DFT results

Calculations on Zr substituting for Y in YPdZn4 (F-43m) (1 in 4) with OFR2 yield an electronic density of states near the Fermi level (within about 0.4 eV) of 0.526 states/eV per atom. Calculations on shcherbinaite (V<sub>2</sub>O<sub>5</sub>) with HISS yield a computed E<sub>g</sub> (direct) of 4.507 eV. As measured, V2O5 (Pmmn) has a smallest direct gap of 2.3 eV (powder, diffuse reflectance).